Simulation summary

Calculations on Ti<sub>3</sub>Mo<sub>3</sub>SiGe<sub>2</sub> in P-62m with PET-OMat-S (machine-learned potential) yield a second-order elastic constant C<sub>44</sub> of 76.22 GPa.
With PBEsol, we obtain for Au in Im-3m an electronic density of states near the Fermi level (within about 0.2 eV) of 0.277 states/eV per atom, an average v<sub>F</sub> of 14.26 10⁵ m/s, a second-order elastic constant C<sub>11</sub> of 171.8 GPa, a second-order elastic constant C<sub>12</sub> of 174.1 GPa and a second-order elastic constant C<sub>44</sub> of 84.80 GPa.
With PBE, we obtain for GaAl2P3 in Imm2 (remark: doubtful: it includes the strain energy of another functional's geometry) an E<sub>f</sub> of -0.6 eV per atom.
Calculations on ordered Hg<sub>0.5</sub>Zn<sub>0.5</sub>O in P3m1 with SevenNet-0 (machine-learned potential) yield a V/N of 15 Å^3/atom.
Calculations on fluorite-type CoSi2 in Fm-3m (+1.2% biaxial strain in the (001) plane) with GFN1-xTB (tight binding) (remark: without LO-TO splitting) yield an ω<sub>max</sub>(Γ) of 331 1/cm.
With PBE, we obtain for Sc<sub>2</sub>Ge<sub>2</sub>S<sub>5</sub> in P-3m1 a directional harmonic mean hole mass ⟨1/m<sub>h</sub>*⟩⁻¹ of 0.571 mₑ.
Calculations on Fe<sub>4</sub>Ni in I4/mmm with r²SCAN+rVV10 yield an electronic density of states near the Fermi level (within about 0.2 eV) of 0.686 states/eV per atom, a spin polarisation near the Fermi level of -61.40 % and a largest local spin magnetic moment μ<sub>spin</sub> of 2.911 μ_B.
With r2SCAN, we obtain for CuGa<sub>5</sub>Se<sub>8</sub> in F-43m (using the CuAl<sub>5</sub>Se<sub>8</sub> cell parameters) (remark: without LO-TO splitting) an ω<sub>max</sub>(Γ) of 263 1/cm.
With SevenNet-l3i5 (machine-learned potential), we obtain for Al<sub>3</sub>Ga<sub>2</sub>P<sub>3</sub>Sb<sub>2</sub> in R3m an E<sub>f</sub> of -0.3 eV per atom.
Calculations on Al<sub>4</sub>N<sub>3</sub>P in Pm (+0.5% isotropic strain within the (001) plane) with LDA yield a computed lowest direct bandgap of 0.483 eV.
With revTPSS, we obtain for Tl<sub>2</sub>BiSbTe<sub>4</sub> in C2/m a computed lowest direct bandgap of 0.310 eV.
Calculations on ordered TiHg<sub>0.5</sub>Cd<sub>0.5</sub> in Fm-3m with MACE-MPA-0 (machine-learned potential) yield an E<sub>f</sub> of 0.1 eV per atom.
Calculations on ceria (CeO2) in Fm-3m with LDA yield a V/N of 13 Å^3/atom. In experiments on CeO2 (Fm-3m), the volume is 13.19 Å³/atom (295 K, diffraction).
Calculations on Cd<sub>2</sub>Bi in P-6m2 with MACE-MPA-0 (machine-learned potential) yield a V/N of 28 Å^3/atom.
With PET-OMat-S (machine-learned potential), we obtain for Hf2ZrSiO8 in I-4m2 (-1.5% biaxial strain in the (001) plane) a V/N of 12 Å^3/atom.
With LDA, we obtain for ordered Zr<sub>0.5</sub>Hf<sub>0.5</sub>O<sub>2</sub> in P2<sub>1</sub>/c a computed lowest direct bandgap of 3.614 eV.
With GW (G0W0@PBE), we obtain for zincblende Si<sub>0.5</sub>Ge<sub>0.5</sub> in F-43m (-0.8% isotropic strain within the (110) plane) a computed energy gap of 0.9 eV. In the lab, Si0.5Ge0.5 (alloy, amorphous) shows an optical gap of 1.45 eV (film, hydrogenated a-Si,Ge:H, about 50 at.% Ge, glow discharge, Tauc plot).
With r2SCAN, we obtain for ordered Sc<sub>0.5</sub>Al<sub>0.5</sub>N in P3m1 (uniaxial strain ε = -0.75% along [0001]) a mean strain normal to the load axis of 0.246 %.
Calculations on Y<sub>2</sub>NbTe<sub>2</sub>S in P-3m1 with r2SCAN yield a V/N of 24 Å^3/atom.
Calculations on gray antimony (Sb) with PBE (remark: doubtful) yield an electronic density of states near the Fermi level (within about 0.4 eV) of 0.190 states/eV per atom.
Calculations on ordered Sn<sub>0.2</sub>Si<sub>0.8</sub>C in P3m1 (uniaxial strain ε = -2% along [1-100]) with HSE06 yield a computed lowest direct bandgap of 3.147 eV.
Calculations on MoCrB<sub>4</sub> in P6/mmm (uniaxial strain ε = +0.75% along [1-100]) with PBE yield a V/N of 8 Å^3/atom.
With SevenNet-0 (machine-learned potential), we obtain for NiAs-type nickel sulphide a V/N of 13 Å^3/atom. When it is measured, the volume is 13.71 Å³/atom (300 K, diffraction).
With MACE-MPA-0 (machine-learned potential), we obtain for In<sub>2</sub>GaAlO<sub>4</sub> in P-31m a Hill shear modulus of 64.44 GPa, a VRH-averaged elastic modulus E of 165.7 GPa, a highest Γ-point phonon frequency of the simulation cell of 582.8 1/cm and an energy relative to the ordered P-3m1 structure of -2.213 meV atom⁻¹.
Calculations on wurtzite gallium monophosphide in P6<sub>3</sub>mc (uniaxial strain ε = -0.5% along [11-20]) with SevenNet-0+D3(BJ) (machine-learned potential) yield a lowest ω<sub>opt</sub>(Γ) (< 0 if imaginary) of 79.01 1/cm.
With PBE, we obtain for MgNi6Ge6 in P6/mmm a lattice constant a of 5.084 Å and a cell parameter along the c axis of 7.890 Å.
Calculations on Ca<sub>4</sub>Mn<sub>6</sub>WO<sub>16</sub> in Fmm2 with PBE+U yield a V/N of 16 Å^3/atom.
Calculations on ordered In<sub>0.75</sub>Ga<sub>0.25</sub>N in P6<sub>3</sub>mc with PBEsol (remark: doubtful: it includes the strain energy of another functional's geometry) yield an energy per atom referenced to the Pm structure of -16.88 meV atom⁻¹.
With WC, we obtain for La<sub>2</sub>Au<sub>2</sub>GeIn in P3m1 an electronic density of states near the Fermi level (within about 0.2 eV) of 0.661 states/eV per atom.
With B3LYP, we obtain for CuGaSSe in Cc (-2.4% isotropic strain within the (100) plane) a computed energy gap of 1.9 eV. Experiment gives unstrained CuGaSSe (I-42d) a band gap of 2.08 eV (experimental value quoted from Samanta).
With PBEsol, we obtain for MnCo3 in Pm-3m an electronic density of states near the Fermi level (within about 0.2 eV) of 1.371 states/eV per atom, an average v<sub>F</sub> of 2.776 10⁵ m/s, a spin polarisation near the Fermi level of 34.40 %, a Hill shear modulus of 167.9 GPa, a VRH-averaged elastic modulus E of 387.9 GPa and a second-order elastic constant C<sub>11</sub> of 331.4 GPa.
With SevenNet-0 (machine-learned potential), we obtain for rock-salt PbTe in Fm-3m (-2% biaxial strain in the (001) plane) a V/N of 34 Å^3/atom. Experiment gives unstrained PbTe (Fm-3m) a volume of 33.73 Å³/atom (diffraction).